Computed values

Q: What does GFN1-xTB (tight binding) give for Ti₃SnC₄ (P-43m, cubic) (remark: without LO-TO splitting)?
A: The highest optical phonon frequency at Γ is 694 cm-1.

Task: estimate the GGA-PBEsol result for HgZnS2 (P3m1) (remark: without LO-TO splitting).
Answer: highest optical phonon frequency at Γ 325 cm-1

Q: What does MACE-MPA-0+D3(BJ) (machine-learned potential) give for 1T-HfSe₂ (-4.5% equibiaxial strain in (0001), other strain components zero) (remark: without LO-TO splitting)?
A: The highest optical phonon frequency at Γ is 233 cm-1.

Q: What does PET-OMat-S (machine-learned potential) give for a sheet of LiBr (remark: without LO-TO splitting)?
A: The highest optical phonon frequency at Γ is 309 cm-1.

Q: What does PET-OMat-S+D3(BJ) (machine-learned potential) give for marcasite-type RuSb₂ (remark: without LO-TO splitting)?
A: The highest optical phonon frequency at Γ is 254 cm-1.

Q: What does GGA-PBEsol give for a sheet of Ge₂CO₂ (both in-plane lattice constants changed by +3%) (remark: without LO-TO splitting)?
A: The highest optical phonon frequency at Γ is 776 cm-1.

Task: estimate the PBE+D3(BJ) result for Hg₂AsBr (R3m, rhombohedral) (remark: without LO-TO splitting).
Answer: highest optical phonon frequency at Γ 186 cm-1

Task: estimate the PET-OMat-S (machine-learned potential) result for Ca2TiNiO6 (P4/mmm) (remark: without LO-TO splitting).
Answer: highest optical phonon frequency at Γ 726 cm-1

Q: What does GGA-PBEsol give for GaAs (F-43m, cubic) (constrained to the GaP lattice) (remark: without LO-TO splitting)?
A: The highest optical phonon frequency at Γ is 305 cm-1.
When unstrained GaAs (F-43m) is measured, the highest zone-centre phonon is 269.1 cm⁻¹ (polycrystal, 295 K, micro-Raman).

Task: estimate the PET-OMat-S (machine-learned potential) result for Ni2Ag3Cu11 (P3m1) (remark: without LO-TO splitting).
Answer: highest optical phonon frequency at Γ 265 cm-1

Task: estimate the GGA-PBEsol result for wurtzite GaSb (+1% biaxial strain parallel to (0001)) (remark: without LO-TO splitting).
Answer: highest optical phonon frequency at Γ 215 cm-1
As measured, GaSb (F-43m) has a highest zone-centre phonon of 226 cm⁻¹ (by Raman scattering, on a bulk sample).

Q: What does MACE-MPA-0 (machine-learned potential) give for YSc₅N₆ (Pmmm, orthorhombic) (remark: without LO-TO splitting)?
A: The highest optical phonon frequency at Γ is 631 cm-1.

Q: What does r²SCAN give for a sheet of MoS₂ (-1.5% uniaxial strain along the shortest lattice vector) (remark: without LO-TO splitting)?
A: The highest optical phonon frequency at Γ is 473 cm-1.

Task: estimate the GGA-PBEsol result for AlPb₂TaO₆ (Pmm2, orthorhombic) (remark: without LO-TO splitting).
Answer: highest optical phonon frequency at Γ 731 cm-1

Task: estimate the EAM (force field) result for TaW₂Ti (Pmmm, orthorhombic) (remark: without LO-TO splitting).
Answer: highest optical phonon frequency at Γ 282 cm-1

Task: estimate the GGA-PBEsol result for TlNbO₄ (Cmmm, orthorhombic) (remark: without LO-TO splitting).
Answer: highest optical phonon frequency at Γ 735 cm-1